rocksalt europium monoselenide was studied in HSEsol, where its K_0 equals 48 GPa. Experimentally, EuSe (Fm-3m) has a bulk modulus of 52 GPa (high-pressure compression).
MgO (Fm-3m) was studied in r2SCANh, where its computed min. direct gap equals 6.64 eV. In the lab, it shows a band gap of 8.0 eV (NaCl type).
Within PBE0, bertrandite Be₄Si₂O₇(OH)₂ is found to have a K_0 of 78 GPa. In experiments on it, the bulk modulus is 70 GPa (bertrandite, single crystal, isothermal, static compression).
Within MS2, Sr₂SnSe₅ (P2₁2₁2) is found to have a volume of 27.3 Å^3/atom. Experimentally, it has a volume of 26.99 Å³/atom (293 K, diffraction).
Within CAM-B3LYP, AlSb (F-43m) (on the r2SCAN+rVV10 structure) is found to have a computed min. direct gap of 4.69 eV. Experiment gives it a smallest direct gap of 2.3 eV (zincblende, 295 K, critical point E0, electroreflectance).
EuAuSb (P6₃/mmc) was studied in r2SCAN+D4, where its longitudinal sound velocity equals 3.18 km s⁻¹, its shear-wave speed equals 1.77 km s⁻¹ and its θ_D equals 195 K.
Within r2SCAN, tetragonal spinel lithium zinc niobate (P4₃22) (remark: of the electrons alone, at long wavelengths) is found to have an optical anisotropy Δn of 0.0442.
Within r2SCAN+D4, inverse spinel diiron nickel tetraoxide (Imma) (remark: with HSE06's ε∞) is found to have a highest vibrational frequency at Γ including longitudinal-transverse optical splitting of 697 cm^-1.
Within AM05, T′-Nd2CuO4 (I4/mmm) (remark: 4f moments left out) is found to have a spin moment of copper of 0.00 μB. Measurements on it find an ordered moment of 0.46 μB (for Cu, 80 K, neutron powder diffraction).
Within r2SCAN0, HfAg (P4/nmm) is found to have a volume of 19.4 Å^3/atom.
Within revPBE+D3, sillenite-type Bi₁₂TiO₂₀ is found to have a ΔH_f of -1.38 eV/atom.
cotunnite (PbCl2) (Pnma) was studied in optB88-vdW, where its volume equals 26.5 Å^3/atom. Experimentally, it has a volume of 25.91 Å³/atom (diffraction).
trichromium silicide (Cr₃Si) (Pm3̄n) was studied in rev-vdW-DF2, where its magnetic moment equals 0.00 Bohr magnetons per atom.
orthorhombic perovskite scandium orthoaluminate was studied in RPBE, where its K_0 equals 191 GPa. As measured, it has a bulk modulus of 218 GPa (isothermal equation of state from diffraction to 5.2 GPa).
Within HSE06, γ-caesium lead triiodide (Pnma) is found to have a unit-cell edge length a of 9.004 Å, a lattice constant b of 12.514 Å and a c of 8.814 Å. Experimentally, CsPbI3 (Pnma) has a = 8.864, b = 12.484, c = 8.578 Å (295 K, diffraction, on the paper's own axes).
Within r2SCAN0, fcc Ir (Fm-3m) is found to have a unit-cell edge length a of 3.811 Å. In the lab, it shows a = 3.84 Å.
Within LAK, orthorhombic dicobalt silicide is found to have a ΔH_f of -0.10 eV/atom. As measured, Co2Si (Pnma) has a formation enthalpy of -27.6 kcal/mol, or -0.399 eV/atom (298 K, listed as formation energy).
Cs₂HgSn₃S₈ (P2₁2₁2₁) was studied in revPBE+D3, where its volume equals 29.8 Å^3/atom. Experiment gives it a volume of 30.25 Å³/atom (293 K, diffraction).
Within LAK, γ-Ni₃₁Si₁₂ is found to have a spin moment of nickel of 0.00 μB.
Within r2SCAN+D3, Na2Ti2As2O (I4/mmm) is found to have a volume of 17.5 Å^3/atom.
kamiokite (Fe₂Mo₃O₈) was studied in rev-vdW-DF2, where its computed energy band gap equals 0.00 eV. Measurements on Fe2Mo3O8 (P63mc) find a band gap of 1.0 eV (polar hexagonal A2Mo3O8 (kamiokite type), single crystal, optical transmittance).
hexagonal YAlO3 (P63/mmc) was studied in HSE06, where its ΔH_f equals -3.37 eV/atom. In the lab, YAlO3 (perovskite, Pnma) shows a formation enthalpy of -1813.4 kJ/mol (298 K).
orthoferrite YFO was studied in HSE06, where its unit-cell edge length a equals 5.582 Å, its lattice constant b equals 7.609 Å and its c equals 5.273 Å. In experiments on YFeO3 (Pnma), a = 5.601, b = 7.613, c = 5.285 Å (295 K, powder XRD, on the paper's own axes).
Within PBE, hexagonal terbium indate (P6₃cm) is found to have a unit-cell edge length a of 6.373 Å and a c of 12.374 Å. When it is measured, a = 6.319, c = 12.295 Å (hexagonal YMnO3 type).
W₅B₂₁ (P6₃/m) was studied in revPBE, where its unit-cell edge length a equals 9.033 Å and its c equals 6.385 Å.
zinc hexathiohypodiphosphate (Zn₂P₂S₆) (C2/m) was studied in HSE06, where its computed energy band gap equals 3.19 eV. As measured, Zn2P2S6 (C2/m) has a band gap of 3.5 eV.
Within revPBE+D3, CaF2 (Fm-3m) is found to have a ΔH_f of -3.92 eV/atom. Measurements on it find a formation enthalpy of -1219.6 kJ/mol, or -4.2134 eV/atom.
Within MACE-MPA-0 (a learned potential that was trained on PBE), at its own relaxed structure and not DFT's, cubic barium difluoride (Fm3̄m) is found to have a ΔH_f of -3.85 eV/atom. When BaF2 (Fm-3m) is measured, the formation enthalpy is -1207.1 kJ/mol (298 K).
dithallium oxide (Tl₂O) (R3̄m) was studied in HSEsol, where its computed min. direct gap equals 1.04 eV.
Within vdW-DF3-opt2, YBCO-124 (Ba2YCu4O8) is found to have an elastic stiffness constant C33 of 189 GPa, an elastic stiffness constant C44 of 15.8 GPa and an elastic stiffness constant C66 of 55.0 GPa.
Within revTPSS, terbium tetraboride (TbB₄) (P4/mbm) is found to have an isotropic shear modulus of 155 GPa, an isotropic Young's modulus of 364 GPa, a Poisson coefficient ν in the isotropic approximation of 0.176, an elastic stiffness constant C11 of 463 GPa, an elastic stiffness constant C12 of 80.5 GPa and an elastic stiffness constant C13 of 36.9 GPa.
Within PBE0, olivine dicobalt silicate is found to have an isotropic shear modulus of 65.0 GPa, an isotropic Young's modulus of 170 GPa, a Poisson coefficient ν in the isotropic approximation of 0.307, an elastic stiffness constant C11 of 201 GPa, an elastic stiffness constant C12 of 99.4 GPa and an elastic stiffness constant C13 of 100 GPa. Experiment gives it a shear modulus of 62 GPa (ultrasonic resonance) and a Poisson's ratio of 0.316 (olivine, single crystal, 298 K, Hill average of single-crystal constants, resonance).